Simulation summary

[r2SCAN-L] RuPrSi [P4/nmm], fixed PrNiSi cell (remark: 4f moments left out): density of states within about 0.2 eV of the Fermi energy = 0.793 states/eV per atom, largest local magnetic moment (spin contribution) = 0.008 μB; vs expt.: unstrained RuPrSi (P4/nmm): ordered moment 2.67 μB (for Pr, neutron diffraction)
[PBEsol] tetragonal β-Bi2O3, ε_biax = -1% in the (001) plane: harmonic mean of the directional hole effective masses = 4.368 m0, energy relative to the unstrained structure = 1.073 meV/atom, ⟨σ_∥⟩ (tension positive) = -0.676 GPa